Calculated properties

PET-OMat-S+D3(BJ) (machine-learned potential) run on Sr2SeBr2 in R-3m finished: average volume per atom = 33.7 Å³/atom
PBEsol run on TaVSi in P-62m, No. 189 finished: average volume per atom = 14.3 Å³/atom
r2SCAN+rVV10 run on FePd2O6 in P-31m, No. 162, 2D form, 2-layer stack (remark: doubtful) finished: net magnetization = 0.44 Bohr magnetons per atom
HISS run on NaCuZrTe3 in Pnma, No. 62, (100) surface, film thickness 22.1 Å finished: ionisation energy = 4.11 eV
r2SCAN run on ThPtIn in P-62m, neutral Th-on-In antisite, 27-atom cell finished: density of states within about 0.4 eV of the Fermi energy = 0.522 states/eV per atom
r2SCAN run on Ag6BiPSe8 in F-43m, No. 216 finished: enthalpy of formation = -0.07 eV atom⁻¹
r2SCAN+rVV10 run on MgSc2N in P63/mmc finished: enthalpy of formation = -1.11 eV atom⁻¹
PBEsol run on KLiCu2Cl4 in I222 finished: CBM effective mass = 0.69 mₑ
r2SCAN run on TiCuAl in Imma, No. 74, In substitutional on Al, 1 of 12 replaced finished: density of states within about 0.4 eV of the Fermi energy = 0.509 states/eV per atom, spin polarization ratio near the Fermi energy = -0.26 %, total spin moment per cell = 15.86 μ_B, highest spin magnetic moment among all atomic sites = 1.089 μ_B
optB88-vdW run on CaF2-type NiSi2 finished: density of states within about 0.4 eV of the Fermi energy = 0.327 states/eV per atom
PBEsol run on RuCo4Si5 in P4/mmm, No. 123, Ni substitutional on Co (next to 5 Co, 1 Ru and 8 Si), 1 of 16 replaced finished: cell parameter a = 2.845 angstrom, lattice parameter c = 13.38 angstrom, average of the 14 shortest interatomic distances from the doping site = 2.574 angstrom, relative change in mean atomic volume = 0.254 %
HSE06 run on TiNbGe in P-62m, No. 189, neutral vacant Ge site (6-fold site), 27-site supercell finished: density of states within about 0.4 eV of the Fermi energy = 0.323 states/eV per atom
r2SCAN run on Ca3N in P63/mcm, No. 193, C substitutional on N, 1 of 6 replaced finished: cell parameter a = 6.623 angstrom, lattice parameter c = 6.330 angstrom, average of the 6 shortest interatomic distances from the doping site = 2.457 angstrom, relative change in mean atomic volume = 1.815 %
r2SCAN run on AgBO2 in C2/c, No. 15, (001) surface, film thickness 3.8 Å finished: theoretical E_g (direct) = 3.229 eV
EAM (force field) run on Ti13Ni2 in P-1, No. 2 finished: isotropic shear modulus μ (Hill approximation) = 30.76 GPa, modulus of elasticity (Hill average) = 84.58 GPa, ν (Hill average) = 0.375, v_L (polycrystal) = 5.626 km s⁻¹, v_t (polycrystal) = 2.518 km s⁻¹, elastic Debye temperature θ_D = 329.7 K
PBEsol run on Ta2Si in I4/mcm, No. 140, Mg substitutional on Ta, 1 of 16 replaced finished: energy of substitution = 1.48 eV
HSE06 run on WMo3C4 in Pmn21, No. 31, neutral vacant C site (next to 4 Mo and 2 W), 32-site supercell finished: density of states within about 0.4 eV of the Fermi energy = 0.178 states/eV per atom
PBEsol run on CsLi2BaBr5 in P4/mmm, No. 123, S substitutional on Br (6-fold site), 1 of 20 replaced finished: energy of substitution = 3.01 eV
r2SCAN run on Cd5S3Se2 in Immm, Bi substituting for S (site 1 of 2), 1 in 9 finished: energy of substitution = 3.10 eV
PBEsol run on HfTi2Mo9 in Immm, No. 71 finished: bulk elastic modulus = 229 GPa
r2SCAN+SOC run on TaZn2 in P63/mmc, No. 194 (remark: doubtful: the average over energy may be far from the value at the Fermi level itself, and can even change the other way) finished: density of states within about 0.4 eV of the Fermi energy = 0.533 states/eV per atom
r2SCAN run on In3Ga3PAs5 in Pm, No. 6, Sn substitutional on In (next to 2 As and 2 P), 1 of 6 replaced finished: cell parameter a = 5.885 angstrom, unit-cell parameter b = 4.156 angstrom, lattice parameter c = 12.46 angstrom, average of the 4 shortest interatomic distances from the doping site = 2.640 angstrom, relative change in mean atomic volume = 1.413 %
PET-OMat-S (machine-learned potential) run on BaPt4B4 in I4/m, No. 87 finished: bulk elastic modulus = 164 GPa
Hartree-Fock run on perovskite RbUO3 finished: highest spin magnetic moment among all atomic sites = 0.908 μ_B; vs experiment: ordered moment = 0.2 μB (for U, roughly, at a low temperature, by neutron diffraction, on a powder)